Simulation summary

Within r2SCAN, MgGaAlSe₂Te₂ (No. 5) is found to have a mean atomic volume of 29.1 Å³ per atom.
Within r2SCAN, Ni₄Cu₂Ag₂InSn₃ (No. 44) is found to have a mean atomic volume of 17.3 Å³ per atom.
Within optPBE-vdW, Li₉Si₂Ge (No. 71) is found to have a mean atomic volume of 14.8 Å³ per atom.
Within PBEsol, LaYO3 (C2/m) is found to have a mean atomic volume of 14.7 Å³ per atom.
Within PET-MAD-S 1.6 (machine-learned potential), BaSrPo₂ (No. 123) is found to have a mean atomic volume of 42.8 Å³ per atom.
Within r2SCAN, InGa₄BAs₆ (No. 6) is found to have a mean atomic volume of 22.0 Å³ per atom.
Cd₂Mg₂SSe₃ (No. 8) was studied in HSE06, where its mean atomic volume equals 26.7 Å³ per atom.
Within r2SCAN, Fe₃S₄ (iron(II,III) sulfide) (No. 12) is found to have a mean atomic volume of 14.0 Å³ per atom. When Fe3S4 (R-3m) is measured, the volume is 17.13 Å³/atom (diffraction).
Within LDA, W₂IrRh₃Al₂ (No. 107) is found to have a mean atomic volume of 13.6 Å³ per atom.
Within PBEsol, HfTi3Ta4Si4 (Amm2) is found to have a mean atomic volume of 16.5 Å³ per atom.
Within PBEsol, Cu₂In₂Sb (No. 12) is found to have a mean atomic volume of 20.2 Å³ per atom.
Within HSE06+D3(BJ), YHI₂ (No. 160) is found to have a mean atomic volume of 24.9 Å³ per atom.